DFT results

revPBE predicts that TlPbI₃ (thallium lead iodide) (space group Pm-3m, cubic) (same cell size and shape as CsPbI₃) has an arithmetic mean of the Voigt and Reuss shear moduli of 4.67 GPa, an E_VRH of 12.31 GPa, an elastic constant C11 of 26.20 GPa, an elastic constant C12 of 3.72 GPa and an elastic constant C44 of 2.35 GPa.
LDA predicts that an isolated sheet of ordered ZrS₀.₅Se₁.₅ (same cell size and shape as Sn₂SSe₃) has a mean nearest-neighbour distance of 2.597 Å, a z_max − z_min of the atomic positions of 3.134 Å and a Zr-site bond length averaged over the 6 nearest neighbours of 2.633 Å.
PBEsol predicts that InAuO (space group Cmme) (at 12 GPa) (remark: doubtful: it relaxed to a cell whose proportions differ from the given one's by over 8%) has a volume per atom of 16.3 Å^3/atom.
r²SCAN predicts that SbNbO4 (space group P21/c) has an enthalpy of formation of -2.26 eV atom⁻¹.
PBE predicts that CSi₇ (space group R3, rhombohedral) has a near-Fermi-level density of states (DOS, window half-width ≈ 0.2 eV) of 0.125 states/eV per atom.
PBEsol gives WMoN2 (space group P-6m2) a near-Fermi-level density of states (DOS, window half-width ≈ 0.2 eV) of 0.429 states/eV per atom.
r²SCAN gives B2 cobalt aluminide (space group Pm-3m, cubic) (same cell size and shape as CoFe) a net magnetization of 0.07 Bohr magnetons per atom.
rev-vdW-DF2 gives H₂SeO₄ (space group P2₁2₁2₁, orthorhombic) a calculated bandgap of 3.21 eV.
MS2 gives TiO2 (space group P42/nmc) a volume per atom of 9.8 Å^3/atom. In the lab, TiO2 (P42/mnm) shows a volume of 10.41 Å³/atom (diffraction).
PBEsol predicts that CuHfTeSe (space group R3m, rhombohedral) (under 8 GPa) has a near-Fermi-level density of states (DOS, window half-width ≈ 0.2 eV) of 0.526 states/eV per atom and an average vF of 4.895 10⁵ m/s.
GLLB-SC gives PbTlI₂Br (space group P2₁/m, monoclinic) a harmonic mean of the directional hole effective masses of 0.407 m0.
PBEsol predicts that PbPd₂ZrCa (space group Cmmm, orthorhombic) has a near-Fermi-level density of states (DOS, window half-width ≈ 0.2 eV) of 0.509 states/eV per atom.
PBEsol gives Zr₂SiGeO₈ (space group Pmmm, orthorhombic) ((010)-plane biaxial strain: -1%) an a-axis lattice constant of 2.992 Å, a cell length b of 6.533 Å, a c lattice constant of 6.572 Å, a crystal density of 5.315 g/cc, a mean nearest-neighbour distance of 1.912 Å and a d_min(Zr–first shell) of 1.983 Å.
PBEsol predicts that Ca₂RuO₄ (dicalcium ruthenate) (space group Cmce, orthorhombic) (remark: doubtful) has a volume per atom of 12.2 Å^3/atom. Experimentally, Ca2RuO4 (Pbca) has a volume of 12.69 Å³/atom (diffraction).
RPBE gives NaAu2N (space group P4/mmm) a bulk modulus B of 53 GPa.
GFN1-xTB (tight binding) gives Ga3Al3P5As (space group Pmm2) (+0.5% uniaxial strain along [100]) a strain energy of 0.144 meV atom⁻¹ and a longitudinal stress in uniaxial tension (+) or compression (−) of 0.443 GPa.
PET-MAD-S 1.6 (machine-learned potential) predicts that NaCaLaI6 (space group P312) has a volume per atom of 42.1 Å^3/atom.
r²SCAN predicts that an isolated sheet of YLaGeI₂ (biaxial strain ε∥ = +0.75%) (remark: doubtful) has a conduction band minimum below the vacuum level of 4.42 eV.
PBE gives ordered In₀.₆Al₀.₄P (space group R3m, rhombohedral) (same cell size and shape as Ga₃Al₂P₅) a calculated bandgap of 1.10 eV. Experimentally, In0.6Al0.4P (alloy, P63mc) has a band gap of 2.23 eV (nanostructure, 300 K, photoluminescence).
PBE gives 9R-barium germanate a harmonic mean of the directional hole effective masses of 1.685 m0 and a structural energy difference relative to the P63/mmc form of -3.55 meV atom⁻¹.
LDA gives Sn₂SrPbO₆ (space group P4/mmm, tetragonal) a lowest optical phonon frequency at Γ (imaginary shown as negative) of -93.55 cm-1.
revPBE+D3(BJ) gives AuIn2 (space group Fm-3m) a near-Fermi-level density of states (DOS, window half-width ≈ 0.2 eV) of 0.350 states/eV per atom and an average vF of 11.37 10⁵ m/s.
SevenNet-0 (machine-learned potential) gives BiPtTe (space group P2₁3, cubic) ((001)-plane biaxial strain: -0.5%) a strain energy of 0.347 meV atom⁻¹ and a mean biaxial stress (tension positive) of -0.430 GPa.
HSE06 gives ScNbO4 (space group P-4m2) a calculated lowest direct band-gap energy E_dir of 3.552 eV. In experiments on ScNbO4 (monoclinic wolframite-type, P2/c), the band gap is 4.8 eV (powder, UV-vis diffuse reflectance).